- HfTaWMo (Pmmm): DFT (r2SCAN) DOS within ~0.2 eV of EF 1.177 states/eV per atom, average vF 5.233 10⁵ m/s, intraband plasma frequency ωp (isotropic average) 8.102 eV, ρ × λ (directional average) 4.862 10⁻¹⁶ Ω m²
- MoCu₃ (Pmmm): DFT (r2SCAN) mean atomic volume 12.6 A^3/atom
- TiNbVBi (I4/mmm), (100) in-plane biaxial strain of +0.5%: PET-OMAD-S (machine-learned potential) mean atomic volume 17.9 A^3/atom
- Mg₃NCl₂I (Pm): DFT (PBEsol) mean atomic volume 23.3 A^3/atom
- GaAl₂Sb₃ (I4̄m2): DFT (r2SCAN) mean atomic volume 29.3 A^3/atom
- MgSc₂O₄ (Cmcm): TASK conduction-band effective mass 1.16 m0
- SrLi₂Al₃ (P6/mmm): DFT (LDA) enthalpy of formation -0.23 eV/atom
- HfZr₂O (Cmmm): LAK mean atomic volume 18.2 A^3/atom
- anti-Ruddlesden–Popper Ca₄Bi₂O, +3% [100]/[001] shear strain: hybrid DFT (HSE06) calculated band gap 1.42 eV
- PNS (P3₂): r²SCAN+D4 calculated band gap 2.88 eV
- Mn2RuSi (F-43m): hybrid DFT (HSE06) magnetic moment per atom 2.00 μ_B/atom
- Zr₆ScGa₂N₃ (C2/m): BEEF-vdW DOS within ~0.4 eV of EF 0.783 states/eV per atom
- ZnTe, +3% [110]/[001] shear strain: bond-order (force field) energy difference ΔE with respect to the unstrained lattice 2.024 meV per atom, shear stress component 0.785 GPa
- Sn₂HfS₂Se₄ (P3m1): r²SCAN+D3(BJ) enthalpy of formation -0.88 eV/atom
- SrZnOTe (P63mc): DFT (r2SCAN) hole effective mass (harmonic mean over directions) 0.345 m0
- LuWO₄ (P2/c), external pressure of 5 GPa: DFT (PBEsol) lowest zone-centre optic mode frequency (negative when imaginary) 90.56 cm⁻¹
- CrSeTe (P3m1): rVV10 lowest zone-centre optic mode frequency (negative when imaginary) 105.1 cm⁻¹
- NbAs (I41md), +1% biaxial strain in the (110) plane: vdW-DF3-opt2 mean atomic volume 17.7 A^3/atom; vs measured: unstrained NbAs (I41md): volume = 17.39 Å³/atom (diffraction)
- Zn₂LaSi₂ (P4/mmm): DFT (LDA) enthalpy of formation -0.43 eV/atom
- CsRb₂TlCl₄ (P2/m): DFT (r2SCAN) theoretical density 3.640 g/cm^3, average nearest-neighbor distance ⟨dNN⟩ 3.296 Å, unit-cell parameter a 8.153 Å, unit-cell parameter b 4.711 Å, unit-cell parameter c 8.182 Å, ∠(a, c) of the conventional cell 109.4 deg
- HfNb5 (C2/m), on the lattice of TiNb5: DFT (PBEsol) lowest zone-centre optic mode frequency (negative when imaginary) 98.45 cm⁻¹
- wurtzite CdSe: DFT (PBEsol) mean atomic volume 28.1 A^3/atom; vs measured: volume = 28.05 Å³/atom (diffraction)
- Ti4GaGeN2 (P-6m2): DFT (PBEsol) second-order elastic constant C33 308.1 GPa, second-order elastic constant C44 132.7 GPa, Poisson's ratio νH in the Hill approximation 0.252, speed of sound (longitudinal, polycrystalline) 7.303 km s⁻¹, polycrystalline transverse sound velocity 4.207 km s⁻¹, Debye temperature derived from elastic moduli 598.3 K
- MgPd₂Cu (Fm3̄m): DFT (LDA) enthalpy of formation -0.49 eV/atom